Computed values

2H-WS2 (P63/mmc), +3.6% shear strain between [1-100] and [0001] by DD-r2SCANH => theoretical energy band gap 1.65 eV; vs measured: unstrained WS2 (2H, P63/mmc): band gap 1.35 eV (single crystal, 300 K, indirect, optical absorption)
ordered In0.2Al0.8As0.2Sb0.8 (Imm2) by PET-OMAD-S (machine-learned potential) => min. optical phonon freq. at Γ (imag. as negative) 46.92 cm⁻¹
Mn3AlTe6 (Pm) by GGA-PBEsol => a 6.865 Å, b lattice parameter 3.951 Å, cell parameter along the c axis 9.655 Å, ρ_calc 6.178 g/cm³, mean distance to the closest neighbouring atom 2.656 Å, ∠(a, c) of the conventional cell 100.6 deg
Sc5In4Tl (P4/mmm) by PET-OMAD-S (machine-learned potential) => elastic tensor component C44 52.59 GPa, polycrystalline Poisson's ratio ν (Hill average) 0.279, vL (polycrystal) 4.151 km/s, vt (polycrystal) 2.299 km/s, θD^el 273.3 K
MnCN2 (P63/mmc) by r²SCAN (remark: not the ground state) => volume per atom 11.6 Å³/atom
WPt3 (Pm-3n) by GGA-PBEsol => volume per atom 15.4 Å³/atom
CdMnOS (Pmmn), spins parallel by GGA-PBEsol => a 3.869 Å, b lattice parameter 3.869 Å, cell parameter along the c axis 8.803 Å, ρ_calc 5.430 g/cm³, mean distance to the closest neighbouring atom 2.293 Å
Fe2In (P-3m1) by GGA-PBEsol => enthalpy of formation 0.20 eV atom⁻¹
Ba2CdB2O6 (R-3m) by r²SCAN => electron band mass 0.44 m_e
La2Pd3PtAgGa3 (Cm), -3% biaxial strain in the (001) plane by r²SCAN (remark: doubtful: it relaxed to a cell whose proportions differ from the given one's by over 8%) => volume per atom 19.7 Å³/atom
U2TlSe6 (Immm), +3.6% biaxial strain in the (001) plane by GGA-PBEsol => a 4.045 Å, b lattice parameter 5.683 Å, cell parameter along the c axis 20.67 Å, ρ_calc 8.067 g/cm³, mean distance to the closest neighbouring atom 2.878 Å, shortest U–neighbor distance in the first coordination shell 2.841 Å; vs measured: U2TlSe6 (Immm): a = 4.039, b = 5.552, c = 21.646 Å (100 K, diffraction, on the paper's own axes)
CoCuSb (F-43m) by PET-OMat-S (machine-learned potential) => elastic tensor component C11 90.87 GPa, elastic tensor component C12 96.25 GPa, elastic tensor component C44 18.03 GPa